Calculated properties

| compound | space group | case | functional | remark | result | lab value |
|---|---|---|---|---|---|---|
| SnSSe | P-3m1 | +1.5% biaxial strain in the (0001) plane, other dimensions held | PET-MAD-S 1.6+D3(BJ) (machine-learned potential) | - | E(ε) − E(0) 5.257 meV atom⁻¹; average in-plane stress (tensile positive) 2.223 GPa | - |
| HgSeTeZn | P2 | (001) in-plane biaxial strain of -3% | PBEsol | doubtful: the gap is so narrow that the bands may be crossed or inverted | computed electronic band gap 0.03 eV | - |
| Br<sub>3</sub>Cl<sub>3</sub>Cs<sub>2</sub>Sn<sub>2</sub> | P4mm | - | PBE | - | directionally averaged hole effective mass (harmonic mean) 0.075 mₑ; ΔE vs. P-4m2 order -1.019 meV atom⁻¹ | - |
| BePbSeS | Pmm2 | on the lattice of BeCdSeS | LDA | - | density of states within about 0.2 eV of the Fermi energy 0.136 states/eV per atom | - |
| MgSiO3 | R3c | +2.4% biaxial strain in the (0001) plane | r²SCAN | - | m<sub>e</sub>* 0.41 mₑ | - |
| rubidium nickel sulfide (Rb<sub>2</sub>Ni<sub>3</sub>S<sub>4</sub>) | Fmmm | uniaxial [010] strain of -0.75% | PBEsol | - | distance from sulfur to the furthest atom in its first coordination sphere 2.187 Å; mean transverse strain ε<sub>trans</sub> 0.273 % | - |
| wurtzite gallium arsenide | - | (10-10) in-plane biaxial strain of +1% | MACE-MPA-0 (machine-learned potential) | without LO-TO splitting | highest optical phonon frequency at Γ 242 cm^-1 | GaAs (P63mc): highest zone-centre phonon = 267 cm⁻¹ (nanostructure, Raman scattering at room temperature) |
| H<sub>2</sub>LiN | I-4 | - | PBE+D3(BJ) | without LO-TO splitting | highest optical phonon frequency at Γ 3425 cm^-1 | highest zone-centre phonon = 3324 cm⁻¹ (tetragonal lithium amide, powder, Raman microscopy) |